Task: estimate the DFT-PBEsol result for a La<sub>Ba</sub> center in TiHfSrBaO<sub>6</sub> [F-43m, no. 216] (1-in-4 replacement) (remark: doubtful).
Answer: total magnetization of the cell 0.152 μ_B and highest spin moment of any atom 0.029 μ_B

Task: estimate the DFT-PBE result for the (100) surface of Ni<sub>3</sub>Ru [Pmmn, no. 59] (8.2 Å thick layer).
Answer: E<sub>vac</sub> − E<sub>F</sub> 5.14 eV

Q: What does SevenNet-l3i5 (machine-learned potential) give for ordered Ge<sub>0.375</sub>Sn<sub>0.5</sub>Si<sub>0.125</sub> [Cm, no. 8]?
A: The heat of formation is 0.05 eV per atom.

Task: estimate the DFT-PBE result for a neutral Si vacancy in SiC7 [P-42m] (under +0.8% of biaxial strain in the (001) plane, 32-atom cell).
Answer: mean outward NN displacement Δr around the defect -0.028 angstrom and maximum atomic displacement in the host lattice 0.059 angstrom

Q: What does HSE06@PBE give for a sheet of Al3In3Se4S2 (remark: doubtful)?
A: The IP is 6.52 eV.

Task: estimate the PBE+D3 result for the (11-20) surface of ZnGeN<sub>2</sub> (zinc germanium nitride) [R3m, no. 160] (9.5 Å thick layer).
Answer: IP 5.21 eV

Q: What does DFT-PBEsol give for the (0001) surface of Bi<sub>2</sub>O<sub>3</sub> (bismuth oxide) [R-3c, no. 167] (9.2 Å thick layer)?
A: The IP is 4.00 eV.

Q: What does DFT (LDA) give for a film with its surfaces parallel to the (11-20) planes of FeCo (~9 Å thick, outermost Fe replaced by Mo)?
A: The net spin moment is 0.83 μ_B/atom.

Task: estimate the DFT-r2SCAN result for the (11-20) surface of GaAlP2 [P3m1] (3.8 Å film).
Answer: conduction band minimum below the vacuum level 3.71 eV

Task: estimate the PBE+D3(BJ) result for RbKSeBr3Cl3 [R3m].
Answer: cell volume per atom 29.8 A^3/atom

Task: estimate the DFT-PBE result for a Cl<sub>O</sub> center (next to 2 Ge) in GeSiN<sub>2</sub>O [Cm, no. 8] (1-in-6 replacement) (remark: doubtful).
Answer: ΔE<sub>sub</sub> 4.17 eV

Task: estimate the PET-OMAD-S (machine-learned potential) result for the (100) surface of SnPb<sub>4</sub>S<sub>5</sub> [I4/mmm, no. 139] (8.5 Å thick layer).
Answer: specific surface energy 0.33 J/m²

Q: What does rev-vdW-DF2 give for Hf2ZrSTe5 [Cm]?
A: The electronic DOS in a window of about ±0.4 eV centered on the Fermi energy is 0.288 states/eV per atom.

Task: estimate the DFT-PBE result for a sheet of GeSe.
Answer: hole effective mass m<sub>h</sub>* harmonically averaged over directions 0.211 m_0

Task: estimate the TPSS result for a neutral Hf<sub>Ti</sub> center in a sheet of ordered Hf<sub>0.5</sub>Ti<sub>0.5</sub>S<sub>2</sub> (36-atom simulation cell, with respect to the elemental phases) (remark: doubtful: it includes the strain energy of another functional's geometry).
Answer: formation enthalpy -0.92 eV

Q: What does DFT (LDA) give for a neutral Se<sub>Bi</sub> center in BiNaSe<sub>2</sub> [R3m, no. 160] (32-atom simulation cell, with respect to the elemental phases) (remark: doubtful: it includes the strain energy of another functional's geometry)?
A: The formation enthalpy is 1.71 eV.

Q: What does DFT-PBE give for ordered Ta<sub>0.5</sub>Nb<sub>0.5</sub>C [R-3m, no. 166]?
A: The heat of formation is -0.64 eV per atom.

Task: estimate the PBE+D3(BJ) result for a sheet of AgSO3F [C2/m] (1 layer).
Answer: IP 6.79 eV

Task: estimate the DFT-PBEsol result for the (0001) surface of α-Ti [P63/mmc] (6.9 Å film).
Answer: E<sub>vac</sub> − E<sub>F</sub> 4.55 eV
Experiment gives it a work function of 4.45 eV ((0001) face).

Task: estimate the DFT-HSE06 result for a film with its surfaces parallel to the (110) planes of CaTe (calcium telluride) (~9 Å thick, outermost Ca replaced by Zn) (remark: doubtful: the step to a band edge, which was taken from another method's bands, may not hold here).
Answer: IP 6.04 eV

Q: What does DFT-r2SCAN give for As substituting for P (next to 1 Ga and 3 In) in InGaPSb [P3m1] (1 in 8) (remark: doubtful: it includes the strain energy of another functional's geometry)?
A: The ΔE<sub>sub</sub> is -0.03 eV.

Task: estimate the DFT (LDA) result for ordered ZnTe<sub>0.25</sub>Se<sub>0.75</sub> [P-43m, no. 215] (remark: doubtful).
Answer: ε<sub>∞</sub> (isotropic average) 8.421

Task: estimate the DFT-PBE result for the (10-10) surface of AuNi [R-3m, no. 166] (5.7 Å thick layer).
Answer: net spin moment 0.30 μ_B/atom

Task: estimate the r²SCAN+rVV10 result for the (110) surface of NbN (niobium nitride) [I4<sub>1</sub>md, no. 109] (7.2 Å thick layer) (remark: doubtful: it includes the strain energy of another functional's geometry).
Answer: specific surface energy 3.30 J/m²

Q: What does r²SCAN+rVV10 give for the (100) surface of SnNi [Pnma, no. 62] (8.8 Å thick layer)?
A: The E<sub>vac</sub> − E<sub>F</sub> is 4.65 eV.

Q: What does DFT (LDA) give for the (110) surface of chalcopyrite zinc germanium phosphide [I-42d, no. 122] (5.8 Å thick layer)?
A: The calculated energy gap is 0.28 eV.
Experimentally, bulk ZnGeP2 (I-42d) has a band gap of 2.0 eV (single crystal, absorption edge and electroreflectance).

Q: What does rev-vdW-DF2 give for a neutral V<sub>Se</sub> center (site 1 of 4) in ordered Cd<sub>0.75</sub>Hg<sub>0.25</sub>Se [R3m, no. 160] (32 atoms per supercell)?
A: The calculated largest energy gap near the Fermi level is 0.466 eV and the calculated E<sub>LUMO</sub> − E<sub>HOMO</sub> is 0.466 eV.

Task: estimate the DFT-PBEsol result for a neutral V<sub>O</sub> center in La<sub>2</sub>O<sub>2</sub>Se (lanthanum oxyselenide) [P-3m1, no. 164] (30 atoms per supercell).
Answer: calculated largest energy gap near the Fermi level 1.825 eV and calculated E<sub>LUMO</sub> − E<sub>HOMO</sub> 0.306 eV

Q: What does DFT-r2SCAN give for WTi3O8 [C222] (remark: doubtful)?
A: The electronic DOS in a window of about ±0.4 eV centered on the Fermi energy is 0.410 states/eV per atom and the spin polarization ratio near the Fermi energy is 63.43 %.

Task: estimate the HSE06@PBE result for BiNbLi<sub>2</sub>O<sub>6</sub> [R3, no. 146].
Answer: calculated E<sub>LUMO</sub> − E<sub>HOMO</sub> 2.937 eV

Q: What does DFT-PBEsol give for the (11-20) surface of NiCu [P-6m2] (6.2 Å film)?
A: The specific surface energy is 2.39 J/m².

Q: What does DFT-PBE give for Mn substituting for Hf in HfTiSi2 [P21/m] (1 in 8)?
A: The a is 5.117 angstrom, the b lattice parameter is 3.702 angstrom, the cell parameter along the c axis is 6.719 angstrom, the ⟨d<sub>NN</sub>⟩ (dopant site, 7-fold coordination) is 2.632 angstrom and the lattice volume change on a per-atom basis is -1.324 %.